When Zn2Rh4CsP2 [P4/mmm, no. 123] is calculated with DFT-r2SCAN, the volume is 18.6 A^3/atom.
We ran r2SCAN+rVV10 on MnSrO2 [P4/mmm, no. 123] and found that its volume is 13.3 A^3/atom.
When Pb3O5Te [Cmc21, no. 36] is calculated with DFT-PBE, the volume is 21.3 A^3/atom.
We ran DFT-r2SCAN on Ti3Na2O6 [C2/m, no. 12] and found that its volume is 11.5 A^3/atom.
We ran r2SCAN+U on VB3O6 [P21/m, no. 11] and found that its volume is 11.4 A^3/atom.
When GaBeFe2 [I4/mmm, no. 139] is calculated with DFT-r2SCAN, the volume is 11.4 A^3/atom.
We ran r2SCAN+rVV10 on rambergite (manganese(II) sulfide) and found that its volume is 21.1 A^3/atom. Measurements on MnS (F-43m) find a volume of 21.95 Å³/atom (diffraction).
We ran DFT-r2SCAN on Ag2SrGeSe4 [I222] and found that its volume is 25.8 A^3/atom.
We ran DFT-r2SCAN on K2CsP [Fm-3m, no. 225] and found that its volume is 33.4 A^3/atom.
We ran DFT-r2SCAN on BiZnBaSb [I4/mmm, no. 139] and found that its volume is 31.4 A^3/atom.
We ran DFT-r2SCAN on TaKS3 [Cmc21, no. 36] and found that its volume is 28.0 A^3/atom.
When AlNdSi [I41md, no. 109] is calculated with DFT-PBE, the volume is 21.7 A^3/atom.
We ran DFT-PBE on thallium cadmium triiodide (TlCdI3) [Pnma, no. 62] and found that its volume is 39.7 A^3/atom.
We ran r2SCAN+rVV10 on PdICl [P3m1, no. 156] and found that its volume is 28.6 A^3/atom.
When scheelite TmLiF4 is calculated with DFT-r2SCAN, the volume is 11.4 A^3/atom.
We ran r2SCAN+rVV10 on Sn3Hg [R-3m, no. 166] and found that its volume is 26.3 A^3/atom.
We ran r2SCAN+rVV10 on CsGaC2N4 [I4/mcm, no. 140] and found that its volume is 18.1 A^3/atom.
We ran DFT-r2SCAN on Mn2PtAg5B2 [Pmmn] and found that its volume is 13.7 A^3/atom.
We ran r2SCAN+U on VLaNaO4 [P4/nmm, no. 129] and found that its volume is 13.5 A^3/atom.
When Na3CaS2O8F [I222, no. 23] is calculated with DFT-PBEsol, the volume is 13.7 A^3/atom.
When Cu5LaP3 [Cmcm, no. 63] is calculated with DFT-r2SCAN, the volume is 14.9 A^3/atom.
We ran DFT-r2SCAN on Cu2CsI3 [Cmcm, no. 63] and found that its volume is 36.7 A^3/atom. Measurements on it find a volume of 35.30 Å³/atom (diffraction).
When NiOsB [Pnma] is calculated with DFT-r2SCAN, the volume is 10.0 A^3/atom.
When AuNiMn2Sb2 [P-4m2, no. 115] is calculated with DFT-r2SCAN, the volume is 19.5 A^3/atom.
We ran DFT-PBE on cobalt rhodite (CoRh2O4) [Fd-3m, no. 227] and found that its volume is 11.2 A^3/atom.
When RhNiMg2 [Fm-3m, no. 225] is calculated with DFT-r2SCAN, the volume is 14.2 A^3/atom.
We ran DFT-r2SCAN on Tl5SmLi4 [P4/m, no. 83] and found that its volume is 22.4 A^3/atom.
We ran r2SCAN+U on U3O8 [C2/m] and found that its volume is 13.9 A^3/atom. Measurements on U3O8 (C222) find a volume of 15.08 Å³/atom (diffraction).
When MoF4 [Cmmm] is calculated with r2SCAN+U, the volume is 11.4 A^3/atom.
When RuLa3I3 [P21/m, no. 11] is calculated with DFT-PBE, the volume is 38.2 A^3/atom. As measured, RuLa3I3 (P21/m) has a volume of 36.19 Å³/atom (293 K, diffraction).
We ran r2SCAN+rVV10 on ZnNaP [P4/nmm, no. 129] and found that its volume is 18.3 A^3/atom.
When HfMgF6 [P4/mmm, no. 123] is calculated with PBE0, the volume is 16.2 A^3/atom.